| Formula | Space group | System | lab value | Theory | Remark | Result |
|---|---|---|---|---|---|---|
| Ta₂Si | Pnma, no. 62 | - | Ta2Si (I4/mcm): formation enthalpy = -29.3 kcal/mol (298 K) | r2SCAN | - | formation energy -0.6 eV per atom |
| chalcopyrite ZnSiAs2 | I-42d | - | - | r2SCAN with spin-orbit coupling | - | overall share of the valence edge's spins on one axis in r2SCAN 50 %; spin splitting at the conduction edge in r2SCAN 0.000 meV; linear coefficient of the conduction edge's spin splitting in r2SCAN 0.04 eV Å; share of Rashba's pattern in the conduction edge's spins in r2SCAN 0.00 %; valley splitting of the valence edge in r2SCAN 0.000 meV |
| K₂SnSe₃ | P1̄, no. 2 | - | - | HSE06 | - | calculated band gap 2.6 eV |
| Ti₈ON₇ | Fm3̄m, no. 225 | - | - | r2SCAN | - | shear modulus 187 GPa; Young's modulus 459 GPa |
| CuAlGeTe₄ (100) surface | I4̄, no. 82 | - | - | r2SCAN | - | surface energy 0.3 J/m² |
| BeGeN2 | Pna21 | - | - | r2SCAN | - | volume 9 Å³ per atom |
| CeRuC₂ | Amm2, no. 38 | - | - | r2SCAN | - | net magnetic moment 0.0 μB per atom |
| Ca3Al2O6 | R-3 | - | - | r2SCAN+rVV10 with independent particles and HSE06's gap, at 589 nm | - | birefringence at 589 nm, if that lies below the direct gap 0.019; refractive index at 589 nm, if that lies below the direct gap 1.73 |
| Ga₃BO₆ | Pnma, no. 62 | temperature: 300 | - | r2SCAN | - | lattice thermal conductivity in its best direction at 300 K by the Boltzmann equation in r2SCAN 6.10 W/(m K); mean lattice thermal conductivity with one isotope of each element at 300 K by the Boltzmann equation in r2SCAN 5.40 W/(m K); share of the heat-carrying phonons' scattering that is by four-phonon collisions at 300 K by the Boltzmann equation in r2SCAN 6.8 %; free path beyond which half of the heat is carried at 300 K by the Boltzmann equation in r2SCAN 26.3 nm; lattice thermal conductivity along a at 300 K by the Boltzmann equation in r2SCAN 4.69 W/(m K); lattice thermal conductivity along b at 300 K by the Boltzmann equation in r2SCAN 5.14 W/(m K) |
| SrAs₂P | P1̄, no. 2 | temperature: 300 | - | r2SCAN | - | share of the heat-carrying phonons' scattering that is by four-phonon collisions at 300 K by the Boltzmann equation in r2SCAN 8.8 %; free path beyond which half of the heat is carried at 300 K by the Boltzmann equation in r2SCAN 27.4 nm |
| La₃Sb₂S | Fddd, no. 70 | - | - | r2SCAN+rVV10 | - | net magnetic moment 0.0 μB per atom |
| FeB-type HfSi | Pnma | - | volume = 16.97 Å³/atom (diffraction) | first-order quasi-harmonic phonons in HSE06 (with r2SCAN's k-mesh correction) | - | volume at 300 K with vibrations by HSE06 17.13 Å³ per atom; share of the positive part of the expansion at 300 K that modes with a negative Grüneisen parameter cancel, by HSE06 0.00 % |
| Gd₃AlS₆ | Cmc2₁, no. 36 | - | - | r2SCAN | - | lowest optical vibration at Γ 68 cm⁻¹ |
| BaIn₂Al₂ | C2/m, no. 12 | without spin polarization | - | r2SCAN | - | formation energy -0.4 eV per atom |
| BiInO3 | Pna21 | - | - | r2SCAN, on the structure from r2SCANh, of the electrons alone, at long wavelengths | - | refractive index in r2SCAN 2.317; birefringence in r2SCAN 0.096 |
| Sr₂Cu₃O₅ | Cmmm, no. 65 | start: r²SCAN | - | G0W0@r2SCAN | - | band gap by G0W0 from r2SCAN 1.35 eV; least direct gap within one spin by G0W0 from r2SCAN 1.89 eV; splitting of the conduction edge between the spins by G0W0 from r2SCAN 0.00 eV; splitting of the valence edge between the spins by G0W0 from r2SCAN 0.00 eV |
| NaGaTeO5 | C2/c | - | - | r2SCANh | - | static dielectric constant 9 |
| Ca₄YO(BO₃)₃ | Cm, no. 8 | - | - | HSE06 | - | calculated least direct gap 6.33 eV |
| Ga₂Sn₂Se₅ | Pna2₁, no. 33 | - | - | Boltzmann equation in r2SCAN | - | share of the lattice thermal conductivity that is tunnelling between modes at 300 K by the Boltzmann equation in r2SCAN 14.12 %; ratio of the lattice thermal conductivity in r2SCAN at 300 K in the best direction to that in the worst 1.21; lattice thermal conductivity in r2SCAN at 300 K in the worst direction 0.93 W/(m K); mean width of the phonons, as a share of their frequency, in r2SCAN at 300 K 2.1 %; mean lattice thermal conductivity at 300 K by the Boltzmann equation in r2SCAN 1.01 W/(m K) |
| rock-salt SrPo | - | - | - | derived from AMSET without the carriers' screening of phonons (r2SCAN's bands fitted to HSE06's, with spin-orbit coupling), and from the phonons' Boltzmann equation (r2SCAN) | - | peak figure of merit with electrons at 900 K for the lattice scaled from 300 K 0.571 |
| CdSiBi2 | I-42d | - | - | r2SCAN+rVV10 | without scattering by electrons; metallic, and in good metals electrons carry most of the heat; the lattice part leaves out scattering by electrons, so may be too high | lattice thermal conductivity along a at 300 K by the Boltzmann equation in r2SCAN 1.26 W/(m K); lattice thermal conductivity along b at 300 K by the Boltzmann equation in r2SCAN 1.26 W/(m K); lattice thermal conductivity along c at 300 K by the Boltzmann equation in r2SCAN 1.04 W/(m K); mean lattice thermal conductivity with one isotope of each element at 300 K by the Boltzmann equation in r2SCAN 1.19 W/(m K); lattice thermal conductivity in its best direction at 300 K by the Boltzmann equation in r2SCAN 1.26 W/(m K) |
| KC₂O₂N₅ | P1̄, no. 2 | - | - | r2SCAN | - | density 2.11 g/cm³; energy above competing phases 669 meV/atom; cohesive energy 4.59 eV/atom |
| Sc₂Zr₂Co₂In₅ (100) surface | Pbam, no. 55 | - | - | r2SCAN | - | work function 4.2 eV |
| TiWRe | Cmcm, no. 63 | - | - | r2SCAN | - | bulk modulus 262 GPa |
| NaLi₃(NH₂)₄ | I4̄, no. 82 | - | - | HSE06+D3 | - | net magnetic moment 0.0 μB per atom |
| Ga₂GeTe | I4̄2d, no. 122 | - | - | r2SCAN with the gap of HSE06, with independent particles | - | film's extinction coefficient k at 365 nm 1.81; film's refractive index n at 365 nm 3.68 |
| Ca₂TiO₄ | Pbam, no. 55 | - | - | r2SCAN with the gap of HSE06, with independent particles | - | film's extinction coefficient k at 193 nm 0.79; film's refractive index n at 193 nm 2.25 |
| TiZn2Ge | P4/mmm | - | - | anisotropic Eliashberg theory in r2SCAN | - | superconducting temperature by anisotropic Eliashberg theory in r2SCAN, with any correction for spin-orbit coupling 0.0 K |
| Fe₂Co₃Al | Cmmm, no. 65 | - | - | r2SCAN | - | largest atomic moment 3.02 μB; magnetisation 1.70 T; size of the spin polarisation at Fermi level 97 %; lead of parallel spins over the best other order 178 meV per magnetic atom |
| Ba3MgNb2O9 | P-3m1 | - | - | r2SCAN | - | shear modulus 88 GPa; Young's modulus 218 GPa |
| Sc2Cu5Ga3 | R-3m | - | - | r2SCAN | - | shear modulus 43 GPa; Young's modulus 116 GPa |
| CdZn4S5 | I-4 | - | CdZn4S5 (alloy, F-43m): band gap = 3.25 eV (film, 190 nm, optical absorption) | HSE06 | - | calculated least direct gap 3.04 eV |